{"compound": "Ba2Cu2NiF12", "space_group": "P-1", "method": "r²SCAN+U", "formation energy from the elements [eV per atom]": -2.7}
{"compound": "C1 La1 O1", "space_group": "C2/m, no. 12", "method": "DFT (r2SCAN)", "formation energy from the elements [eV per atom]": -2.1, "observed": "formation enthalpy = -1339 kJ/mol for La2O2C2 (CO equilibrium pressure over La2O3 + C)"}
{"compound": "stibioclaudetite (SbAsO3)", "space_group": "P21/c, no. 14", "method": "r²SCAN+rVV10", "formation energy from the elements [eV per atom]": -1.4}
{"compound": "Se1 Te1 Zn2", "space_group": "R3m, no. 160", "method": "r²SCAN+rVV10", "formation energy from the elements [eV per atom]": -0.7}